Q: What does PBEsol+SOC give for Ti3PdSi4 (space group Pm)?
A: The density of states within about 0.2 eV of the Fermi level is 0.685 states/eV per atom.

Task: estimate the DFT (PBE) result for TaV2C3 (space group P-6m2).
Answer: volume 11.6 Å³/atom

In experiments on unstrained TiO2 (anatase, I41/amd), the hole mass is 0.8 m_e (298 K).
Task: estimate the DFT (PBEsol) result for titania (space group P42/mnm) (constrained to the SnO2 lattice).
Answer: hole mass (harmonic mean over directions) 2.550 m_e

Task: estimate the PET-OMat-S (machine-learned potential) result for TaCrC2 (space group P4/mmm).
Answer: bulk modulus 244 GPa

Q: What does vdW-DF-C09 give for ZrPtS2Se2 (space group C2/m)?
A: The volume is 21.1 Å³/atom.

Q: What does rev-vdW-DF2 give for Li2P3 (space group C2/m)?
A: The electron effective mass is 0.31 m_e.

Experiment gives Si0.5Ge0.5 (diamond-type random alloy, Fd-3m) a highest zone-centre phonon of 490 cm⁻¹ (film, 300 K, Raman scattering).
Q: What does DFT (PBEsol) give for SiGe (space group P63/mmc) (+2.4% uniaxial strain along [11-20]) (remark: without LO-TO splitting)?
A: The highest zone-center phonon is 470 cm-1.

Q: What does DFT (PBEsol) give for a 2D form of gallium(II) selenide (εxx = +1.6%, other strain components zero, x ∥ shortest lattice vector) (remark: without LO-TO splitting)?
A: The highest zone-center phonon is 309 cm-1.

Q: What does DFT (PBEsol) give for Tl3AsSe3 (space group R3m) (+1.5% shear strain between [1-100] and [11-20])?
A: The mean distance to the nearest neighbour is 2.708 Å, the shortest distance from As to its first shell of neighbours is 2.415 Å and the longest distance from As to its first shell of neighbours is 2.417 Å.

Task: estimate the CHGNet 0.3.0 (machine-learned potential) result for B2 ScRu (space group Pm-3m).
Answer: longitudinal speed of sound in a polycrystal 5.279 km/s, transverse speed of sound in a polycrystal 1.739 km/s and elastic Debye temperature 231.2 K

Q: What does DFT (PBEsol) give for B3P2As (space group I-4m2) (+0.5% uniaxial strain along [100]) (remark: without LO-TO splitting)?
A: The highest zone-center phonon is 780 cm-1.

Q: What does DFT (PBEsol) give for HgSn2 (space group Fm-3m) (remark: without LO-TO splitting)?
A: The highest zone-center phonon is 92 cm-1.

Experiment gives unstrained HgAs2O6 (P-31m) a = 4.85, c = 4.985 Å (293 K, diffraction).
Q: What does DFT (PBEsol) give for HgAs2O6 (space group P-31m) (+0.75% isotropic strain within the (0001) plane)?
A: The lattice constant a is 4.944 Å, the lattice constant c is 4.972 Å, the density is 7.044 g/cm³, the mean distance to the nearest neighbour is 1.917 Å, the shortest distance from As to its first shell of neighbours is 1.860 Å and the longest distance from As to its first shell of neighbours is 1.860 Å.

Q: What does r2SCAN meta-GGA give for Ag3Sn (space group P-6m2) (pressurized to 7.5 GPa)?
A: The density of states within about 0.2 eV of the Fermi level is 0.247 states/eV per atom and the mean Fermi velocity is 13.11 10⁵ m/s.

Q: What does DFT-LDA give for CsCl-type nickel monoaluminide?
A: The density of states within about 0.2 eV of the Fermi level is 0.395 states/eV per atom and the mean Fermi velocity is 7.626 10⁵ m/s.

Measurements on NiFe (P4/mmm) find a volume of 11.49 Å³/atom (diffraction).
Task: estimate the DFT (PBEsol) result for NiFe (space group R-3m).
Answer: volume 10.8 Å³/atom